- triclinic Li3BiBrCl5 [#1]: r2SCAN V/N 25.0 A^3/atom
- monoclinic SnICl [#14]: rev-vdW-DF2 V/N 31.8 A^3/atom
- monoclinic AcGaO [#11]: r2SCAN V/N 23.6 A^3/atom
- monoclinic trisodium phosphate [#11]: r2SCAN V/N 13.2 A^3/atom
- trigonal Mo2CCl2 [#164]: vdW-DF-cx V/N 16.3 A^3/atom
- monoclinic strontium thiocyanate [#15]: r2SCAN V/N 19.2 A^3/atom [lab value: volume = 19.12 Å³/atom (diffraction)]
- tetragonal Cu2TlIn6Bi [#99]: r2SCAN V/N 24.9 A^3/atom
- Ba2TiO4 [C2/m]: r2SCAN V/N 17.7 A^3/atom [lab value: Ba2TiO4 (P21/c): volume = 17.61 Å³/atom (diffraction)]
- monoclinic SrPb(CO3)2 [#6]: r2SCAN V/N 13.7 A^3/atom
- tetragonal LiAlGe [#129]: PBEsol V/N 17.9 A^3/atom [lab value: LiAlGe (F-43m): volume = 17.81 Å³/atom (293 K, diffraction)]
- triclinic K2Ca3Si3O10 [#2]: r2SCAN V/N 13.6 A^3/atom
- orthorhombic Rb2Po2O5 [#32]: r2SCAN V/N 19.2 A^3/atom
- tetragonal RuGaAl [#129]: r2SCAN V/N 13.8 A^3/atom
- trigonal Na2TiMo2O9 [#158]: r2SCAN V/N 12.0 A^3/atom
- tetragonal Mn2Fe2N [#123]: PBE V/N 10.8 A^3/atom
- tetragonal Rb2MgSiO4 [#82]: r2SCAN V/N 15.8 A^3/atom
- Hg3In2Se6 [Cm]: optB86b-vdW V/N 29.3 A^3/atom
- trigonal MgRh4Ir4 [#164]: r2SCAN V/N 14.1 A^3/atom
- tetragonal GaHf2GeTe2 [#115]: r2SCAN+rVV10 V/N 21.0 A^3/atom
- orthorhombic BaPbTi2O6 [#25]: r2SCAN V/N 13.0 A^3/atom
- tetragonal Li2ZnO2 [#137]: HSE06 V/N 9.6 A^3/atom
- CsCl-type ZrPd: PBE V/N 18.8 A^3/atom
- rhombohedral radium carbonate [#160]: r2SCAN V/N 16.3 A^3/atom
- tetragonal LiN2 [#139]: PBE V/N 10.6 A^3/atom
- trigonal LiGe(CN2)N [#156]: r2SCAN V/N 10.9 A^3/atom
- orthorhombic KLa2CuS4 [#63]: r2SCAN V/N 25.8 A^3/atom
- cubic NbOsSn [#216]: r2SCAN V/N 20.1 A^3/atom
- LiBePdBr5 [P21/m]: r2SCAN+rVV10 V/N 25.1 A^3/atom
- KCaSb [P4/nmm]: r2SCAN+rVV10 V/N 38.4 A^3/atom
- trigonal RbIrPbH6 [#156]: r2SCAN V/N 14.3 A^3/atom
- tetragonal Li3MnOF3 [#129]: r2SCAN+U V/N 9.1 A^3/atom
- hexagonal mercury polonide [#194]: r2SCAN+rVV10 V/N 30.2 A^3/atom [lab value: HgPo (Fm-3m): volume = 30.52 Å³/atom (diffraction)]